Simulation summary

delta′-NbN (space group P63/mmc) was studied in DFT (PBEsol) (remark: without LO-TO splitting), where its highest-frequency Γ mode without LO–TO splitting equals 661 cm⁻¹.
Cd3HgS2Te2 (space group P3m1, No. 156) was studied in PET-OMat-S (machine-learned potential) (remark: without LO-TO splitting), where its highest-frequency Γ mode without LO–TO splitting equals 256 cm⁻¹.
As2SSe2 (space group R-3m, No. 166) was studied in HSE06+D3 (remark: without LO-TO splitting), where its highest-frequency Γ mode without LO–TO splitting equals 280 cm⁻¹.
Within DFT-LDA, PbSnSSe (space group C2/m, No. 12) (remark: without LO-TO splitting) is found to have a highest-frequency Γ mode without LO–TO splitting of 203 cm⁻¹.
Cs2SrH4 (space group I4/mmm, No. 139) was studied in vdW-DF2 (remark: without LO-TO splitting), where its highest-frequency Γ mode without LO–TO splitting equals 1052 cm⁻¹.
YZn3InO6 (space group R3m, No. 160) was studied in r2SCAN meta-GGA (remark: without LO-TO splitting), where its highest-frequency Γ mode without LO–TO splitting equals 705 cm⁻¹.
NaBa4CuC2O10 (space group I-42m) (at 6 GPa) was studied in r2SCAN meta-GGA (remark: without LO-TO splitting), where its highest-frequency Γ mode without LO–TO splitting equals 1471 cm⁻¹.
Within r2SCAN meta-GGA, Mg2AgZn2Hg (space group C2/m) (+2.25% biaxial strain in the (001) plane) (remark: without LO-TO splitting) is found to have a highest-frequency Γ mode without LO–TO splitting of 235 cm⁻¹.
BAl4Sb3As2 (space group R3m, No. 160) was studied in r2SCAN meta-GGA (remark: without LO-TO splitting), where its highest-frequency Γ mode without LO–TO splitting equals 597 cm⁻¹.
Within r2SCAN meta-GGA, FrLiZnTeSe (space group C2221) (remark: without LO-TO splitting) is found to have a highest-frequency Γ mode without LO–TO splitting of 366 cm⁻¹.
PtS (space group P42/m) (-1.5% biaxial strain in the (001) plane) was studied in r2SCAN meta-GGA (remark: without LO-TO splitting), where its highest-frequency Γ mode without LO–TO splitting equals 445 cm⁻¹.
Within PET-MAD-S 1.6 (machine-learned potential), Mg3Pd4Al2 (space group P-3m1, No. 164) (remark: without LO-TO splitting) is found to have a highest-frequency Γ mode without LO–TO splitting of 325 cm⁻¹.
cubic indium mononitride ((001) in-plane biaxial strain of +0.8%) was studied in AM05 (remark: without LO-TO splitting), where its highest-frequency Γ mode without LO–TO splitting equals 437 cm⁻¹. When InN (F-43m) is measured, the highest zone-centre phonon is 457 cm⁻¹ (film, Raman scattering).
Within r2SCAN meta-GGA, AgInAt4 (space group I-4, No. 82) (remark: without LO-TO splitting) is found to have a highest-frequency Γ mode without LO–TO splitting of 152 cm⁻¹.
Rb2AgBiCl6 (rubidium silver bismuth chloride) (space group Fm-3m, No. 225) was studied in DFT (PBEsol) (remark: without LO-TO splitting), where its highest-frequency Γ mode without LO–TO splitting equals 282 cm⁻¹.
Within MACE-MPA-0 (machine-learned potential), Na2SbInTe4 (space group P2/m, No. 10) (remark: without LO-TO splitting) is found to have a highest-frequency Γ mode without LO–TO splitting of 152 cm⁻¹.
LaAl2Ge2 (space group P-3m1, No. 164) was studied in DFT (PBEsol) (remark: without LO-TO splitting), where its highest-frequency Γ mode without LO–TO splitting equals 293 cm⁻¹.
Within MACE-MPA-0 (machine-learned potential), Cd5Se3Te2 (space group R3m, No. 160) (uniaxial strain ε = +0.75% along [0001]) (remark: without LO-TO splitting) is found to have a highest-frequency Γ mode without LO–TO splitting of 177 cm⁻¹.
InGaAlAs3 (space group C2221) was studied in PET-OMAD-S+D3(BJ) (machine-learned potential) (remark: without LO-TO splitting), where its highest-frequency Γ mode without LO–TO splitting equals 360 cm⁻¹.
Within WC, Rb3LuCl6 (space group R-3, No. 148) (remark: without LO-TO splitting) is found to have a highest-frequency Γ mode without LO–TO splitting of 272 cm⁻¹.
BaMgAuGa2 (space group Imm2, No. 44) was studied in DFT (PBEsol) (remark: without LO-TO splitting), where its highest-frequency Γ mode without LO–TO splitting equals 235 cm⁻¹.
Within DFT (PBEsol), MgP4 (magnesium tetraphosphide) (space group P21/c, No. 14) (remark: without LO-TO splitting) is found to have a highest-frequency Γ mode without LO–TO splitting of 479 cm⁻¹.
CsZn4BiAs2 (space group P4/mmm) (at 1 GPa) was studied in DFT (PBEsol) (remark: without LO-TO splitting), where its highest-frequency Γ mode without LO–TO splitting equals 213 cm⁻¹.
Within HSE06 hybrid DFT, Mg6InSn (space group P4/mmm, No. 123) (remark: without LO-TO splitting) is found to have a highest-frequency Γ mode without LO–TO splitting of 239 cm⁻¹.